Simulation summary

Calculations on Ga2Al2B3P7 [R3m, no. 160] with HSE yield a computed band gap E_g of 1.4 eV.

Calculations on CaMnSb2 [P4/nmm, no. 129] (+3% (001) biaxial strain) with TASK yield a maximum site-projected spin moment of 4.339 μ_B.

Calculations on AgCuZnSnTe4 [Ama2] with PET-OMAD-S (machine-learned potential) yield a volume of 30 Å³/atom.

With SevenNet-0 (machine-learned potential), we obtain for Rh3Mg2In [P4/mmm, no. 123] a formation energy from the elements of -0.5 eV/atom.

Calculations on GaCoF6 [R-3, no. 148] with GGA-PBEsol yield a transverse wave speed c_T in a polycrystalline solid of 3.049 km/s and a Debye temperature from elastic wave velocities of 434.3 K.

With PET-MAD-S 1.6 (machine-learned potential), we obtain for MgRuIn [Amm2, no. 38] (-3.6% (001) biaxial strain) a volume of 16 Å³/atom.

Calculations on C4F6 [R-3m, no. 166] (under 3 GPa) with TASK (remark: doubtful) yield a conduction-band effective mass of 4.72 mₑ.

Calculations on NbGe2 [I4/mmm, no. 139] (biaxially strained by +1.5% in the (001) plane, cell otherwise fixed) with r²SCAN yield an average nearest-neighbor distance ⟨d_NN⟩ of 2.779 Å, a minimum first-shell distance around Ge of 2.769 Å and a maximum distance from Ge to its first-shell neighbors of 2.868 Å.

Calculations on BaZnCd6 [P4/mmm, no. 123] with GGA-PBEsol yield a volume of 25 Å³/atom.

With MS-PBEl, we obtain for Pb4HgO5 [I4/m, no. 87] a strong-absorption onset (α = 10 μm⁻¹) of 1.583 eV, an optical reflectance for 589 nm light of 36.82 %, a refractive index n (λ = 589 nm) of 3.721, a k (589 nm) of 1.126, a refractive index n (λ = 193 nm) of 1.815 and a k (193 nm) of 1.734.

Calculations on NaLi2MoO4 [I-42m] with r²SCAN-L yield a maximum site-projected spin moment of 0.726 μ_B and a median energy of optical excitations of 6.870 eV.

Calculations on Ca2Au4GaGe3 [P-4m2] (at 8 GPa) with SCAN (remark: doubtful: the average over energy may be far from the value at the Fermi level itself, and can even change the other way) yield a D(E) averaged from about 0.2 eV below to about 0.2 eV above E_F of 0.343 states/eV per atom.

With r²SCAN, we obtain for Ta3Nb4 [R3m] a volume of 18 Å³/atom.

With BEEF-vdW, we obtain for Sc3Se2S2 [C2/m, no. 12] a D(E) averaged from about 0.2 eV below to about 0.2 eV above E_F of 0.466 states/eV per atom.

With GGA-PBEsol, we obtain for Cu2CdSiSe4 [Pmn21] a computed band gap E_g of 0.4 eV.

Calculations on BaSnHf2O6 [Fm-3m, no. 225] with GGA-PBEsol yield a conduction-band effective mass of 0.35 mₑ.

Calculations on BaNbS3 [Pm-3m, no. 221] with HSE12s yield a D(E) averaged from about 0.2 eV below to about 0.2 eV above E_F of 0.231 states/eV per atom.

With DFT-LDA, we obtain for SiCAs2 [Pmn21] (remark: doubtful: it includes the strain energy of another functional's geometry) a formation energy from the elements of 0.6 eV/atom.

Calculations on InBr [Pm-3m, no. 221] with HSE yield a volume of 32 Å³/atom. Measurements on InBr (Cmcm) find a volume of 32.67 Å³/atom (diffraction).

Calculations on MgNa2SnTe4 [I-4, no. 82] with GGA-PBEsol yield a conduction-band effective mass of 0.67 mₑ.

Calculations on ScOF [Pmmn, no. 59] with GGA-PBEsol (remark: doubtful) yield a conduction-band effective mass of 1.75 mₑ.

Calculations on MoIr5Si4 [P4/mmm] with GGA-PBEsol yield a minimum optical phonon frequency ω_min at the Γ point (imaginary modes negative) of -27.88 1/cm.

Calculations on C7H8N4Te [P21] (at 3 GPa) with DFT-LDA yield a conduction-band effective mass of 3.00 mₑ.

With HSE, we obtain for Sc2Ir3Sn2 [R3m, no. 160] a computed band gap E_g of 0.0 eV.

Calculations on C4H11NO2Te [Pmn21, no. 31] (under 3 GPa) with M11 yield a computed lowest direct bandgap of 8.836 eV.

Calculations on NdCu2GeP [I4mm, no. 107] with PBEsol+U+SOC yield a D(E) averaged from about 0.2 eV below to about 0.2 eV above E_F of 0.420 states/eV per atom, a maximum site-projected spin moment of 2.866 μ_B and a magnitude of the largest atomic orbital magnetic moment of 2.880 μ_B.

Calculations on TaMoCo4Al2 [P4/mmm] with PBEsol+DMFT yield a largest lasting magnetic moment of any d shell in the paramagnetic regime of 0.570 μ_B, a maximum instantaneous local moment of a d shell of 1.761 μ_B and a quasiparticle mass enhancement factor m*/m_b of 1.954.

With r²SCAN, we obtain for Hf3NbAl12 [Im-3m, no. 229] (constrained to the Ti3NbAl12 lattice) an optical reflectance for 589 nm light of 50.81 %, a refractive index n (λ = 589 nm) of 2.281, a k (589 nm) of 2.790, a refractive index n (λ = 193 nm) of 1.484 and a k (193 nm) of 2.863.

With r²SCAN, we obtain for Ba2Cu2PBiO [Cm, no. 8] a volume of 25 Å³/atom.

With HSE06+D3(BJ), we obtain for Zr2Pt2Se7Te [P3m1, no. 156] (under +3.6% shear between [1-100] and [11-20]) a computed band gap E_g of 0.0 eV.

Calculations on Cd6STe5 [P3m1] with r²SCAN yield a volume of 34 Å³/atom.

Calculations on W4Ni3 [P6/mmm, no. 191] with BEEF-vdW yield a formation energy from the elements of 0.1 eV/atom.